Computed values

We ran PBEsol+U on Au2Cu2O3 (I41/amd) (remark: doubtful) and found that its density of states within about 0.4 eV of the Fermi energy is 0.116 states/eV per atom and its max. atomic spin moment m_s is 0.650 μB.
We ran r2SCAN on NaCd2GaO4 (I-42m, No. 121) and found that its E_f is -1.62 eV/atom.
We ran r2SCAN+D3(BJ) on ordered Hf0.25Zr0.75Se3 (Cm, No. 8) (under uniaxial strain of -1.5% in the [010] direction) and found that its m_h* (harmonic average over directions) is 0.500 m0, its energy relative to the unstrained structure is 2.199 meV atom⁻¹ and its applied uniaxial stress (σ > 0 for tension) is -1.992 GPa.
When ZnMoO3 (R-3, No. 148) is calculated with PBEsol, the calculated band gap E_g is 0.00 eV.
We ran TM on MoPt2 (Immm, No. 71) and found that its average volume per atom is 15.0 Å³/atom. Measurements on it find a volume of 15.06 Å³/atom (diffraction).
We ran r2SCAN on Mg3Hg3Se5Te (P3m1, No. 156) and found that its E_f is -0.82 eV/atom.
When LaHI2 (R3m) is calculated with MACE-MPA-0+D3(BJ) (machine-learned potential), the G_VRH is 10.88 GPa, the Hill Young's modulus E_H is 27.35 GPa, the elastic stiffness c11 is 63.49 GPa, the elastic stiffness c12 is 18.08 GPa, the elastic stiffness c13 is 3.28 GPa and the elastic stiffness c33 is 21.36 GPa.
We ran r2SCAN on Co2Ru4Ni6Cu3 (C2/m, No. 12) and found that its density of states within about 0.4 eV of the Fermi energy is 0.940 states/eV per atom, its DOS spin polarization near E_F is -28.94 % and its max. atomic spin moment m_s is 1.676 μB.
We ran WC on Ag6CdIn (P4/mmm, No. 123) and found that its density of states within about 0.2 eV of the Fermi energy is 0.288 states/eV per atom.
When Ta2MoSe2Te4 (P3m1) is calculated with vdW-DF-C09 (remark: doubtful: it includes the strain energy of another functional's geometry), the E_f is -0.34 eV/atom.
We ran GW (G0W0@r2SCAN) on CsRbCdNiF6 (F-43m) (spins alternating (111) planes) and found that its calculated band gap E_g is 5.83 eV.
We ran PBEsol on Hf2Ni3CuAl2 (P3m1) (at 6 GPa) and found that its density of states within about 0.2 eV of the Fermi energy is 0.462 states/eV per atom.
We ran PBEsol on SnZnSSe (R3m, No. 160) and found that its m_h* (harmonic average over directions) is 0.524 m0.
When a free-standing 2D crystal of SnMgSSe is calculated with PBEsol, the lowest zone-center optical phonon frequency (negative if imaginary) is 31.47 cm⁻¹.
We ran PBEsol on CuMn3Ag2 (Pm, No. 6) and found that its mean Cu-site bond distance (CN = 12) is 2.721 Å.
We ran PBEsol on SrSbAsO6 (P312, No. 149) (applied [1-100]–[0001] shear of +1.5%) and found that its median photon energy of the optical transitions is 9.425 eV, its energy relative to the unstrained structure is 0.414 meV atom⁻¹ and its shear stress component is 0.652 GPa.
We ran MACE-MPA-0 (machine-learned potential) on PtTiGeSi (P4mm, No. 99) and found that its G_VRH is 46.29 GPa, its Hill Young's modulus E_H is 124.2 GPa, its elastic stiffness c11 is 137.8 GPa, its elastic stiffness c12 is 113.3 GPa, its elastic stiffness c13 is 109.4 GPa and its elastic stiffness c33 is 298.3 GPa.
When ZnSnS3 (R-3, No. 148) is calculated with MACE-MPA-0 (machine-learned potential), the lowest zone-center optical phonon frequency (negative if imaginary) is 68.42 cm⁻¹.
We ran r2SCAN on V4Fe5Ga (P4/mmm, No. 123) (remark: doubtful) and found that its magnetization M is 0.47 μ_B/atom.
We ran vdW-DF-cx on Ba2CaS3 (P-3m1, No. 164) and found that its E_f is -2.42 eV/atom.
When nitrosyl bromide (Pnma, No. 62) is calculated with PBEsol+D3(BJ), the calculated minimum direct band gap is 1.200 eV.
We ran PBEsol on PdPtCu2O4 (P2/m, No. 10) (under uniaxial strain of -1% in the [001] direction) and found that its average volume per atom is 10.9 Å³/atom.
When LaMn2GeSi (I4mm, No. 107) (magnetic ordering: ferromagnetic) is calculated with PBEsol+SOC, the magnetization M is 0.70 μ_B/atom.
We ran TPSS on Au2SnSb (P-6m2, No. 187) and found that its calculated band gap E_g is 0.00 eV.